First-principles data

PBEsol predicts that NiZrGeAs (space group P4/nmm) (at 2 GPa) has an average volume per atom of 15.5 Å³/atom.

r2SCAN+rVV10 gives FeRu<sub>5</sub>Si<sub>4</sub> (space group P4/mmm) (remark: not the ground state) an average volume per atom of 12.4 Å³/atom.

PBEsol gives AuSnSb (space group F-43m) an average volume per atom of 25.4 Å³/atom.

r2SCAN gives LiYbCd (space group P-6m2) an average volume per atom of 25.0 Å³/atom.

r2SCAN+rVV10 gives ordered GeSe<sub>0.25</sub>Te<sub>0.75</sub> (space group Pm) (ε_[100] = -1.6%, uniaxial) an average volume per atom of 26.1 Å³/atom.

PBEsol gives Sc<sub>3</sub>C<sub>2</sub> (space group R-3m) (at 10 GPa) an average volume per atom of 14.5 Å³/atom.

In the lab, C7H7NO3S (P-1) shows a volume of 10.10 Å³/atom (120 K, diffraction). rVV10 predicts that C<sub>7</sub>H<sub>7</sub>NO<sub>3</sub>S (space group P-1) has an average volume per atom of 9.8 Å³/atom.

GFN1-xTB (tight binding) gives Ge3Si3C2 (space group Pm) (+1% biaxial strain in the (001) plane) an average volume per atom of 18.1 Å³/atom.

PET-MAD-S 1.6+D3(BJ) (machine-learned potential) predicts that H4PbAsCl3 (space group No. 146) has an average volume per atom of 20.4 Å³/atom.

HSE06 predicts that Mg4CdHgS6 (space group P1) has an average volume per atom of 23.6 Å³/atom.

As measured, Pb4Sb6S13 (P1) at ambient pressure has a volume of 25.01 Å³/atom (diffraction). rVV10 gives Pb<sub>4</sub>Sb<sub>6</sub>S<sub>13</sub> (space group P1) (at 1.5 GPa) an average volume per atom of 25.0 Å³/atom.

r2SCAN+D3(BJ) predicts that Hf3Ti2Se9Te (space group P3m1) has an average volume per atom of 24.4 Å³/atom.